Simulation summary

PBE gives rock-salt potassium hydride an incompressibility of 14 GPa. As measured, KH (Fm-3m) has a bulk modulus of 15.6 GPa (powder, high-pressure X-ray diffraction). r2SCAN predicts that MAX-phase Ti2AlN has a density of states within about 0.2 eV of the Fermi energy of 0.448 states/eV per atom.